Computed values

r2SCAN predicts that RbLiSnCl6 (P312) has a theoretical band gap of 3.56 eV.
r2SCAN predicts that the Nb-V-Zn compound Nb6VZn (I4/mmm, #139) has a theoretical band gap of 0.00 eV.
r2SCAN+rVV10 gives the Pd-Cu-Zn compound Pd2CuZn5 (I4/mmm, #139) a theoretical band gap of 0.00 eV.
TPSSh gives LaFClI (R3m, #160) (+1.5% biaxial strain in the (0001) plane, other dimensions held) a theoretical band gap of 4.09 eV.
HSEsol gives ZnAlAsS (R3m, #160) (+1% biaxial strain in the (10-10) plane) a theoretical band gap of 2.00 eV.
LDA gives the hafnium cobalt nickel silicide HfCoNiSi3 (R3m, #160) (at 8 GPa) a theoretical band gap of 0.00 eV.
PBEsol gives magnesium telluride (MgTe) (F-43m, #216) a theoretical band gap of 2.35 eV. As measured, it has a band gap of 3.6 eV.
HSE06 predicts that carbon monoxide (CO) (P213, #198) has a theoretical band gap of 7.83 eV.
r2SCAN predicts that the potassium zinc arsenide KZnAs (P4/nmm, #129) has a theoretical band gap of 0.34 eV.
HISS+SOC gives InSb3STe2Se3 (Cm, #8) a theoretical band gap of 0.70 eV.
HSEsol gives Ga2Se2Te (I41md, #109) (-1% uniaxial strain along [001]) a theoretical band gap of 2.50 eV.
HSE12 predicts that KRbNa2ZrS3Se (Cm) (remark: doubtful: the cells may differ in a second way, such as a distortion that only some of them made, so their differences needn't come from the stated change) has a theoretical band gap of 4.18 eV.
PBEsol predicts that the Ti-Nb-Ni compound TiNbNi (Ima2, #46) has a theoretical band gap of 0.00 eV.
DD-r2SCANH+SOC predicts that Cd2PbHgSTe3 (Pm, #6) has a theoretical band gap of 1.05 eV.
HISS gives Mo2SSe2Te (Pm) (-1% biaxial strain in the (001) plane) a theoretical band gap of 1.45 eV.
HSE06 gives Fr2MgZnI6 (P-3m1) a theoretical band gap of 3.20 eV.
PBEsol predicts that Ti3NbC2N2 (Cmmm, #65) has a theoretical band gap of 0.00 eV.
PBEsol predicts that In5GaAs2Sb4 (C2, #5) (+4.5% biaxial strain in the (001) plane, other dimensions held) has a theoretical band gap of 0.00 eV.
HSE06 gives YSeF (P63/mmc) a theoretical band gap of 2.73 eV.
HSE06 gives Si5Ge3Sn2 (R3m, #160) (at 2 GPa) (remark: doubtful) a theoretical band gap of 0.28 eV.
PBEsol gives LiClF (I4/mmm, #139) a theoretical band gap of 1.11 eV.
DD-RSH-CAM gives Cd3ZnSe3Te (Cm, #8) (-0.75% uniaxial strain along [100]) a theoretical band gap of 1.75 eV.
r2SCAN predicts that CuPN2 (I-42d, #122) (+2.25% uniaxial strain along [110]) has a theoretical band gap of 2.14 eV.
TPSSh predicts that Cd4SeTe3 (Pm, #6) (-1.5% biaxial strain in the (001) plane, other dimensions held) has a theoretical band gap of 1.30 eV.